EuMg2Bi2 (P-3m1): theory against experiment

Lattice constant c. Calculations give 7.643 Å with PBEsol. In the lab it is 7.852 Å (trigonal CaAl2Si2 type, diffraction), 7.846 Å (single crystal, single-crystal X-ray diffraction at 200 K), 7.848 Å (trigonal CaAl2Si2-type, 300 K, powder XRD) and 7.837 Å (173 K, diffraction).

Volume. Calculations give 31.76 Å³/atom with PBE, 31.85 Å³/atom with PET-OMat-S (machine-learned potential), 31.32 Å³/atom with r2SCAN, 30.07 Å³/atom with PBEsol, 31.94 Å³/atom with SevenNet-l3i5 (machine-learned potential), 30.78 Å³/atom with r²SCAN+rVV10 and 31.47 Å³/atom with MACE-MPA-0 (machine-learned potential). Experiment gives 30.90 Å³/atom (173 K, diffraction).

Lattice thermal conductivity at 300 K. Calculations give 6.2 W/(m K) with r²SCAN+rVV10. Experiment gives 3.9 W/(m K) (thermal conductivity, polycrystal, 305 K, less the electrons' part).